Relaxed structures from a DFT study of interstitial Mo in CdSe (P63mc)

They can include metastable forms and reference structures, such as a clean host or a free molecule. Learned potentials proposed many of the starting structures, and made any amorphous part.

A periodic cell (Cd24MoSe24, charge +3, net moment 3 μB), relaxed in HSE06:
49
Lattice="8.6326 0 -7.0431 -4.3163 7.476 -7.0431 4.3163 7.476 7.0431" pbc="T T T"
Cd 4.381 5.066 -10.494
Cd 2.204 8.627 -10.491
Cd 6.387 8.737 -10.484
Se 4.334 5.209 -7.749
Se 2.333 8.581 -7.747
Se 6.26 8.633 -7.745
Cd 1.773 5.954 -7.201
Cd 6.889 6.04 -7.198
Cd 4.262 10.424 -7.196
Cd 4.351 2.579 -6.94
Cd 0.049 9.884 -6.939
Cd 8.538 9.962 -6.937
Mo 4.314 7.474 -6.172
Se 2.406 6.344 -4.597
Se 6.256 6.389 -4.592
Se 4.297 9.703 -4.589
Se 8.582 2.517 -4.376
Se -2.104 6.271 -4.38
Se 6.477 13.637 -4.375
Se 4.376 2.414 -4.319
Se -0.096 9.977 -4.319
Se 8.693 10.057 -4.318
Cd 0.04 4.958 -3.675
Cd 8.637 5.03 -3.671
Cd 4.267 12.428 -3.673
Cd 2.03 8.768 -3.457
Cd 6.589 8.813 -3.452
Cd 4.344 4.855 -3.446
Se 0.276 4.843 -1.041
Se 8.592 5.296 -1.037
Se 4.042 12.272 -1.037
Se 2.255 1.167 -0.86
Se 4.407 4.895 -0.85
Se 2.02 8.667 -0.861
Se 10.799 8.838 -0.852
Se 6.49 8.859 -0.855
Se -0.127 12.41 -0.865
Cd 0.102 2.388 0.013
Cd 2.294 6.202 0
Cd 6.404 6.375 -0.004
Cd 10.806 6.36 0.015
Cd 4.207 9.839 -0.004
Cd 2.009 13.657 0.008
Se 6.42 6.189 2.61
Se 2.136 6.312 2.613
Se 4.396 9.947 2.61
Cd 4.244 5.013 3.54
Cd 6.51 8.659 3.545
Cd 2.22 8.784 3.554

A periodic cell (Cd24MoSe24, charge +2, net moment 4 μB), relaxed in DD-RSH-CAM:
49
Lattice="8.6326 0 -7.0431 -4.3163 7.476 -7.0431 4.3163 7.476 7.0431" pbc="T T T"
Mo 4.297 7.597 -13.078
Se 4.339 4.857 -7.883
Se 2.067 8.686 -7.929
Se 6.413 8.763 -7.901
Cd 6.325 13.395 -7.204
Cd 8.585 2.976 -7.111
Cd 2.238 6.217 -7.051
Cd 6.339 6.297 -6.999
Cd -0.115 9.874 -7.023
Cd 4.212 9.924 -7.049
Cd 8.639 9.853 -6.976
Se -2.365 6.381 -4.571
Se 6.685 13.843 -4.53
Se 8.627 2.582 -4.438
Se 2.152 6.323 -4.428
Se 6.396 6.258 -4.378
Se 0.034 9.955 -4.406
Se 4.378 10.038 -4.423
Se 4.212 2.504 -4.286
Se 8.689 9.905 -4.332
Cd -0.029 5.125 -3.654
Cd 4.362 12.536 -3.653
Cd 6.43 1.384 -3.49
Cd 4.245 5.021 -3.474
Cd 8.59 5.102 -3.54
Cd 6.48 8.739 -3.489
Cd -2.122 8.844 -3.462
Cd 2.232 8.803 -3.507
Cd 8.655 12.362 -3.453
Cd 2.024 1.292 -3.423
Cd 10.851 8.709 -3.386
Se -0.062 5.316 -1.008
Se 4.479 12.402 -1.005
Se 8.429 4.924 -0.913
Se 2.207 8.768 -0.872
Se -0.017 12.328 -0.919
Se 4.219 4.905 -0.833
Se 6.513 8.687 -0.846
Se 1.901 1.159 -0.707
Se 10.954 8.626 -0.66
Cd 2.282 13.423 -0.219
Cd 6.327 6.225 0.044
Cd 2.183 6.312 0.039
Cd 4.377 9.947 0.021
Cd 8.657 9.853 0.132
Se 2.172 6.259 2.69
Se 6.478 6.301 2.689
Se 4.254 10.077 2.679
Cd 4.335 4.962 3.464

A periodic cell (Cd24MoSe24, charge +2, atomic moments summing to 3.5 μB), relaxed in r2SCAN+rVV10:
49
Lattice="8.6326 0 -7.0431 -4.3163 7.476 -7.0431 4.3163 7.476 7.0431" pbc="T T T"
Mo 4.296 7.611 -13.069
Se 4.331 4.853 -7.879
Se 2.069 8.691 -7.93
Se 6.412 8.756 -7.894
Cd 6.346 13.395 -7.197
Cd 8.585 2.982 -7.115
Cd 2.236 6.223 -7.05
Cd 4.215 9.926 -7.05
Cd 6.332 6.29 -6.992
Cd 8.641 9.837 -6.973
Cd -0.111 9.876 -7.027
Se -2.355 6.38 -4.559
Se 6.67 13.84 -4.516
Se 8.633 2.583 -4.433
Se 2.151 6.331 -4.429
Se 6.393 6.252 -4.374
Se 0.04 9.953 -4.412
Se 4.386 10.036 -4.424
Se 4.204 2.506 -4.286
Se 8.688 9.903 -4.33
Cd -0.018 5.118 -3.653
Cd 4.348 12.53 -3.649
Cd 6.425 1.387 -3.494
Cd 4.241 5.023 -3.476
Cd 8.593 5.1 -3.533
Cd 6.481 8.733 -3.489
Cd -2.11 8.843 -3.453
Cd 2.238 8.806 -3.507
Cd 2.016 1.297 -3.423
Cd 10.85 8.705 -3.387
Cd 8.655 12.358 -3.448
Se -0.064 5.33 -1.011
Se 4.475 12.409 -1.001
Se 8.437 4.931 -0.903
Se 6.512 8.69 -0.851
Se 2.209 8.764 -0.875
Se -0.015 12.295 -0.941
Se 4.225 4.903 -0.839
Se 1.908 1.167 -0.716
Se 10.944 8.633 -0.667
Cd 2.264 13.424 -0.213
Cd 6.328 6.229 0.041
Cd 2.192 6.309 0.038
Cd 4.376 9.948 0.017
Cd 8.65 9.854 0.133
Se 2.172 6.257 2.683
Se 6.479 6.312 2.683
Se 4.244 10.076 2.671
Cd 4.338 4.964 3.449
